TiC (titanium(IV) carbide) (P6₃mc) / DFT (PBE) / volume: 12 A^3/atom; vs measured: TiC (Fm-3m): volume 10.13 Å³/atom (diffraction)
GaAlAsSb (R3m), under biaxial strain of +3% in the (0001) plane / PET-MAD-S 1.6 (machine-learned potential) / volume: 27 A^3/atom
AlN (Fm-3m), -1% biaxial strain in the (001) plane / PBEsol+D3(BJ) / computed minimum direct band gap: 5.945 eV; vs measured: AlN (F-43m): smallest direct gap 5.93 eV (film, spectroscopic ellipsometry)
LuScSi₂O₇ (C2/c) / SevenNet-l3i5 (machine-learned potential) / formation energy from the elements: -3.2 eV atom⁻¹
Ni₂Cu₂N (P4/mmm) / DFT (PBEsol) (remark: without LO-TO splitting) / top zone-centre optical mode: 700 1/cm
Cu₃Au₃Sn₂ (P6̄m2), under biaxial strain of +0.8% in the (101̄0) plane / DFT (PBEsol) / volume: 17 A^3/atom
Hg₃S₂Se (Cm) / DFT (r2SCAN) (remark: doubtful) / formation energy from the elements: -0.2 eV atom⁻¹
SnPbZrNbO₆ (Imm2) / DFT (r2SCAN) / average DOS within approximately ±0.2 eV of the Fermi level: 0.247 states/eV per atom
CoPtNi2Si4 (Pm), +2% biaxial strain in the (001) plane / DFT (PBEsol) / volume: 13 A^3/atom
Li₂HCl (P4/mbm) / DFT (PBE) / computed band gap Eg: 2.9 eV
TaSi₂CGe₂ (P3m1) / DFT (PBEsol) / average DOS within approximately ±0.2 eV of the Fermi level: 0.476 states/eV per atom
InBN₂ (Cm), under uniaxial strain of +1% in the [010] direction / DFT (PBEsol) / volume: 11 A^3/atom
Na₄PNF₂ (P3m1), P = 6 GPa / DFT (LDA) / average DOS within approximately ±0.2 eV of the Fermi level: 0.154 states/eV per atom
BaSrPt2O6 (P-6m2), at 7.5 GPa / DFT (r2SCAN) / volume: 14 A^3/atom
Eu₆Ru₁₂PdZn₄ (Im3̄m) / PBE+U / volume: 19 A^3/atom
Hf3V2Se8Te2 (P3m1) / DFT (PBE) / average DOS within approximately ±0.4 eV of the Fermi level: 0.471 states/eV per atom / spin polarization near EF: 56.63 % / largest local magnetic moment (spin contribution): 1.756 Bohr magnetons